Computed values

MnNaF₄ [P2₁/c, no. 14] was studied in HSE, where its calculated minimum direct energy gap equals 3.99 eV. RuTl₂Br₆ [C2/m, no. 12] was studied in r²SCAN, where its maximum atomic magnetic moment μ_max equals 1.36 Bohr magnetons, its μ_0M_s equals 0.00 T and its energy by which FM order is favored over the best competing order equals -53 meV per magnetic atom. Within r²SCAN, Eu₂C₆S [P3̄m1, no. 164] is found to have a mean atomic volume of 14.0 Å^3/atom. Within HSEsol, Al₃Na₂AsTe₄ [P1, no. 1] is found to have a calculated energy band gap of 2.54 eV. GaLi₂NaP₂ [P4̄m2, no. 115] was studied in DD-r2SCANH with spin-orbit coupling, where its calculated energy band gap equals 1.85 eV. Ni₂ScSi₂ [I4/mmm, no. 139] was studied in r²SCAN, where its mean atomic volume equals 13.7 Å^3/atom. Ag₃PdMg₂Gd₂ [Pn3̄m, no. 224] was studied in GGA-PBE, where its bulk elastic modulus equals 66 GPa. NbNa₃Te₄ [P4̄3m, no. 215] was studied in GGA-PBE, where its mean atomic volume equals 55.2 Å^3/atom. Within HSE, SrGa2Te4 [I422] is found to have a calculated energy band gap of 1.03 eV. Experimentally, SrGa2Te4 (I4/mcm) has a band gap of 0.93 eV (powder, 295 K, diffuse reflectance). TiTl₂Cl₆ [Fm3̄m, no. 225] was studied in r2SCAN+rVV10, where its density ρ equals 4.86 g/cm^3, its energy relative to the most stable decomposition products equals -81 meV atom⁻¹ and its cohesive energy Ec equals 3.62 eV atom⁻¹. Within r²SCAN, PtCd2Zn2 [Pn-3m] is found to have a net spin moment of 0.00 μB/atom. Y₄La₂O₉ [C2/m, no. 12] was studied in GGA-PBE, where its mean atomic volume equals 15.0 Å^3/atom. Within HSEsol, BaNa₂As₂ [I4/mmm, no. 139] is found to have a formation energy of -0.77 eV atom⁻¹. Within r²SCAN, GaLa₂Ge₂ [Cmcm, no. 63] is found to have a mean atomic volume of 25.0 Å^3/atom. VAlLa₂O₆ [P2₁/c, no. 14] was studied in r²SCAN, where its mean atomic volume equals 11.5 Å^3/atom. AuMnSb [F4̄3m, no. 216] was studied in GGA-PBE, where its maximum atomic magnetic moment μ_max equals 4.14 Bohr magnetons, its μ_0M_s equals 0.00 T, its absolute spin polarisation at the Fermi level equals 0.0 % and its energy by which FM order is favored over the best competing order equals -57 meV per magnetic atom. Experiment gives it an ordered moment of 4.2 μB (for Mn). MnRh3As [P4/nmm] was studied in GGA-PBE, where its maximum atomic magnetic moment μ_max equals 3.28 Bohr magnetons, its μ_0M_s equals 0.00 T, its absolute spin polarisation at the Fermi level equals 0.0 % and its energy by which FM order is favored over the best competing order equals -203 meV per magnetic atom. TlICl₄ [C2/c, no. 15] was studied in r²SCAN, where its density ρ equals 3.25 g/cm^3, its energy relative to the most stable decomposition products equals 26 meV atom⁻¹ and its cohesive energy Ec equals 2.05 eV atom⁻¹. Within r²SCAN, TlPd₃H [Pm3̄m, no. 221] is found to have a formation energy of -0.28 eV atom⁻¹. Cd₁₄Pd₃La₂ [R3̄m, no. 166] was studied in r²SCAN, where its net spin moment equals 0.00 μB/atom. InPt₂Eu [Pnma, no. 62] was studied in GGA-PBE, where its net spin moment equals 1.69 μB/atom. Within r2SCAN+rVV10, MoFeBr₆ [Cc, no. 9] is found to have a density ρ of 4.73 g/cm^3, an energy relative to the most stable decomposition products of -11 meV atom⁻¹ and a cohesive energy Ec of 3.21 eV atom⁻¹. Within r2SCAN+U+rVV10, MnF2 [Pa-3] is found to have a density ρ of 4.33 g/cm^3. Measurements on MnF2 (P42/mnm) find a density of 3.98 g/cm³ (single crystal). Within r2SCAN+U+rVV10, TaMnF₈ [C2, no. 5] (remark: the magnetic order is undecided) is found to have a maximum atomic magnetic moment μ_max of 3.16 Bohr magnetons, a μ_0M_s of 0.00 T and an energy by which FM order is favored over the best competing order of 0.0 meV per magnetic atom. Within r²SCAN, Sn₂V₅Si [I4/mcm, no. 140] is found to have a maximum atomic magnetic moment μ_max of 1.70 Bohr magnetons, a μ_0M_s of 0.00 T, an absolute spin polarisation at the Fermi level of 0.0 % and an energy by which FM order is favored over the best competing order of -77 meV per magnetic atom. Ru2MnGe [P4/mmm] was studied in r²SCAN (remark: the magnetic order is undecided), where its maximum atomic magnetic moment μ_max equals 3.37 Bohr magnetons, its μ_0M_s equals 0.68 T, its absolute spin polarisation at the Fermi level equals 48 % and its energy by which FM order is favored over the best competing order equals 4 meV per magnetic atom. When Ru2MnGe (Fm-3m) is measured, the ordered moment is 3.8 μB (for Mn, neutron diffraction). CoCrB [Pnma, no. 62] (nonmagnetic calculation) was studied in r²SCAN, where its mean atomic volume equals 8.8 Å^3/atom. VAgCs₂S₄ [Fddd, no. 70] (start: r²SCAN) was studied in GW (G₀W₀@r2SCAN), where its calculated energy band gap equals 2.96 eV. Within HSE, RbPF₆ [R3̄, no. 148] is found to have a calculated minimum direct energy gap of 10.25 eV. NiYSi₂ [Cmcm, no. 63] was studied in the RPA on formation and cohesion (on PBEsol's orbitals), where its random-phase-approximation (RPA) formation energy equals -0.82 eV atom⁻¹. AuMg₃ [P3̄c1, no. 165] was studied in r²SCAN, where its mean atomic volume equals 19.9 Å^3/atom. Measurements on AuMg3 (P-3c1) find a volume of 19.96 Å³/atom (diffraction). Within r²SCAN, AlPdMn [P6₃/mmc, no. 194] is found to have a mean atomic volume of 14.8 Å^3/atom.